First-principles data

## CaMg2N2 (P-3m1)
r2SCANh results
ΔEf: -0.97 eV atom⁻¹

## Na2NbO2 (#194)
r2SCAN meta-GGA results
volume: 13.9 Å³/atom

## neptunium diselenide (#71)
r2SCAN+rVV10 results
ΔEf: -1.63 eV atom⁻¹

## lithium aluminum disulfide (#26)
HSEsol results
calculated energy band gap: 4.36 eV

## YIrSn (#189)
r2SCAN meta-GGA results
ρ: 10.49 g cm⁻³
E_coh: 5.74 eV atom⁻¹
Fermi-level density of states: 0.794 per eV per atom

## CrVO4-type vanadium(III) phosphate
r2SCAN+rVV10 results
magnetization M: 0.00 μB per atom

## Rb2C2O4(CO3) (#4)
r2SCAN meta-GGA results
ρ: 2.59 g cm⁻³
formation energy with respect to competing phases: 58 meV atom⁻¹
E_coh: 5.25 eV atom⁻¹

## Rb4Au2O (#139)
r2SCAN meta-GGA results
calculated energy band gap: 0.56 eV

## CsSrBi (#194)
r2SCAN+rVV10 results
ρ: 5.91 g cm⁻³
E_coh: 2.59 eV atom⁻¹

## aluminum oxybromide (#59)
DFT (PBE) results
volume: 19.1 Å³/atom

## ScCrN2 (#12)
r2SCAN+rVV10 results
magnetization M: 0.00 μB per atom

## YAlSe3 (#62)
HSE06 hybrid DFT results
calculated energy band gap: 2.93 eV

## Li2EuSb2 (#129)
DFT (PBE) results
max. atomic moment: 6.79 Bohr magnetons
μ_0M_s: 0.00 T
magnitude of the spin polarization at the Fermi level: 0.0 %
energy advantage of parallel spin alignment over the best alternative arrangement: 0.0 meV per magnetic atom

## Mg2VB6 (R-3m)
r2SCAN meta-GGA results
magnetization M: 0.00 μB per atom

## ScMgSn (#139)
r2SCAN meta-GGA results
ΔEf: -0.53 eV atom⁻¹

## NaCuSiS3 (#9)
r2SCAN+rVV10 results
ρ: 2.96 g cm⁻³
E_coh: 4.04 eV atom⁻¹

## La2MnMoO6 (P21/c)
r2SCAN+U results
remark: the magnetic order is undecided
max. atomic moment: 4.18 Bohr magnetons
μ_0M_s: 0.26 T
energy advantage of parallel spin alignment over the best alternative arrangement: -21 meV per magnetic atom

## Fe3Ga2Ge (#191)
r2SCAN meta-GGA results
calculated energy band gap: 0.00 eV

## NaZn4Sb3 (#166)
DFT (PBE) results
ΔEf: -0.11 eV atom⁻¹

## NaLaO2 (I41/amd)
r2SCAN meta-GGA results
volume: 16.4 Å³/atom

## BeB2O4 (#4)
a learned potential, on a structure that the potential relaxed and DFT didn't results
equilibrium volume V0 from ML force field relaxation only (no DFT relaxation): 11.49 Å³/atom
MLFF formation energy E_form of the MLFF-optimised structure without DFT re-optimisation: -2.703 eV atom⁻¹
MLP-predicted formation energy with respect to competing phases for a structure relaxed by the MLP only, without DFT: 128 meV atom⁻¹

## InAlSnCl6 (Pna21)
r2SCAN meta-GGA results
r2SCAN-calculated ε_inf: 3.38

## Cs2NaLaSb2 (P-4m2)
HSE06 hybrid DFT results
calculated energy band gap: 1.90 eV

## BeMo2O4 (#46)
r2SCAN+U results
ρ: 6.27 g cm⁻³
formation energy with respect to competing phases: 128 meV atom⁻¹

## HgGa4P4Se (R3m)
HSE06 hybrid DFT results
calculated energy band gap: 1.64 eV

## BaBiF5 (#160)
PBE0 results
calculated energy band gap: 7.51 eV

## FeClF2 (#9)
r2SCAN+U results
volume: 16.3 Å³/atom

## CaYCdIn (#216)
r2SCAN meta-GGA results
magnetization M: 0.00 μB per atom

## Cs2RbCdI5 (#140)
HSE06 hybrid DFT results
calculated direct band gap: 3.92 eV

## Hf2RuPdSb2 (#122)
DFT (PBE) results
volume: 21.2 Å³/atom

## Mn(OH)4 (#7)
r2SCAN+rVV10 results
ρ: 3.25 g cm⁻³
formation energy with respect to competing phases: 74 meV atom⁻¹
E_coh: 4.02 eV atom⁻¹

## anticotunnite lithium oxide
r2SCAN meta-GGA results
calculated energy band gap: 6.58 eV
observed: Li2O (Fm-3m): band gap = 8.0 eV